Na1 Pd1 Rh1 Sb1 (P4/nmm)
functional: PBEsol
volume: 16.3 Å³/atom

HgZn10Pb (I41/amd)
functional: r²SCAN
volume: 16.5 Å³/atom

InMoS2 (P-3m1)
functional: r²SCAN+rVV10
volume: 20.4 Å³/atom

Mo1 Nb1 Sb2 Te5 Ti1 (Cm)
functional: r²SCAN+rVV10
volume: 23.3 Å³/atom

Mg6 S5 Se1 (C2/m)
functional: r²SCAN
volume: 18.1 Å³/atom

ordered Ge0.5Si0.5 (Pnma)
functional: r²SCAN+rVV10
volume: 21.2 Å³/atom

Li4ON2 (P4/mmm)
functional: r²SCAN
volume: 9.5 Å³/atom

TaTe5 (Cmcm)
functional: rev-vdW-DF2
volume: 30.8 Å³/atom

GaAl(BO3)2 (R-3)
functional: HSE06
volume: 8.2 Å³/atom

As1 Ta1 (P-6m2)
functional: r²SCAN
volume: 17.4 Å³/atom

Li3 Na3 O4 Zn1 (P6_3mc)
functional: r²SCAN
volume: 10.7 Å³/atom

B2 C2 Mo1 Nb2 (R-3m)
functional: rev-vdW-DF2
volume: 10.1 Å³/atom

As3 Na1 Si3 (Pbam)
functional: r²SCAN+rVV10
volume: 23.1 Å³/atom

H1 Hg1 Nb1 S2 (P-6m2)
functional: r²SCAN+rVV10
volume: 17.8 Å³/atom

Ca1 Co2 Si2 (I4/mmm)
functional: r²SCAN
volume: 14.8 Å³/atom

Co3Sn3Ge3IrTe6 (R-3)
functional: r²SCAN
volume: 22.9 Å³/atom

F2 O1 Sb1 (C2/c)
functional: r²SCAN+rVV10
volume: 16.2 Å³/atom

Mo2 Ta1 (I4/mmm)
functional: r²SCAN
volume: 16.3 Å³/atom

B8 N3 Sc6 V1 (P-3m1)
functional: r²SCAN
volume: 10.0 Å³/atom

C1 Y3 (Immm)
functional: rev-vdW-DF2
volume: 25.0 Å³/atom

Ti2FeRu (Fm-3m)
functional: revTPSS
volume: 13.4 Å³/atom

Mg1 O4 Se1 (Cmcm)
functional: HSE06
volume: 12.3 Å³/atom

InPS4 (I-4)
functional: LDA
volume: 22.6 Å³/atom
experimental value: volume = 23.87 Å³/atom (diffraction)

Ca1 Co4 Cu3 O12 (Im-3)
functional: r²SCAN
volume: 8.8 Å³/atom